formula; space group; theory; volume [Å³/atom]; measured
orthorhombic CaZrO3; Pnma; PBE+D3; 12.9; volume 12.87 Å³/atom (diffraction)
TmAu2; I4/mmm; MS2; 19.4; volume 19.69 Å³/atom (diffraction)
brown phase BaNd2CuO5; -; RPBE; 15.4; volume 14.52 Å³/atom (diffraction)
HgF; I4/mmm; revPBE+D3; 19.7; volume 18.25 Å³/atom (diffraction)